1. CsRbK2Cl4 (P2/m): WC electron band mass 0.43 m_0
2. AuAsSe (Cm): r2SCAN+D3(BJ) ρ 9.165 g/cm^3, average nearest-neighbor distance ⟨dNN⟩ 2.497 Å, a 7.917 Å, cell length b 5.653 Å, length of lattice vector c 6.107 Å, angle between the a and c axes of the conventional cell 111.5 degrees
3. tin diselenide (R-3m): HSE06+D3(BJ) (remark: doubtful: it includes the strain energy of another functional's geometry) enthalpy of formation -0.43 eV per atom [expt.: SnSe2 (P-3m1): formation enthalpy = -124.7 kJ/mol (298 K)]
4. MgHg3S2Te2 (Pm), biaxially strained by +1.6% in the (001) plane: SevenNet-l3i5 (machine-learned potential) (remark: without LO-TO splitting) highest Γ-point phonon frequency 304 cm⁻¹
5. PtCu (P4/mmm): DFT-LDA average volume per atom 12.9 Å³/atom
6. HfRhPdCu (Pmmm): PET-OMat-S (machine-learned potential) bulk modulus B 178 GPa
7. NaCl-type strontium sulfide: hybrid DFT (HSE06) theoretical band-gap energy 3.45 eV [expt.: band gap = 4.1 eV]
8. Hf3Rh2Pt (P4/mmm): PET-MAD-S 1.6 (machine-learned potential) frequency of the lowest Γ-point optical mode (negative values denote imaginary frequencies) 13.42 cm⁻¹
9. MgCd3Zn2Se6 (P3m1): DFT (PBEsol) electron band mass 0.09 m_0
10. cubic perovskite SrNbO3: DFT-LDA average volume per atom 13.0 Å³/atom [expt.: SrNbO3 (Pnma): volume = 13.07 Å³/atom (diffraction)]
11. SrAu2SiSSe3 (P1), constrained to the SrAg2SiSSe3 lattice: MACE-MPA-0 (machine-learned potential) (remark: without LO-TO splitting) highest Γ-point phonon frequency 432 cm⁻¹
12. ZrTiNi2Ge4 (P4mm), pressurized to 15 GPa: HISS theoretical band-gap energy 0.00 eV
13. MgAg2GeSe4 (I-4), +0.8% uniaxial strain along [100]: DFT-LDA theoretical band-gap energy 0.33 eV
14. Zr3S3Se2Te (P3m1), biaxially strained by -2.4% in the (0001) plane: BEEF-vdW average volume per atom 25.8 Å³/atom
15. RbAgBr2 (P4/nmm): r2SCAN+D3(BJ)-ATM hole effective mass mh* harmonically averaged over directions 1.028 m_0
16. CaFe2Si2 (I4/mmm), -1% uniaxial strain along [100]: SCAN+rVV10 density of states within about 0.2 eV of the Fermi energy 0.410 states/eV per atom, spin polarization ratio near the Fermi energy 48.32 %, largest local magnetic moment (spin contribution) 2.149 μ_B, elastic strain energy 0.413 meV atom⁻¹, stress along the uniaxial loading direction (positive for tension) -1.067 GPa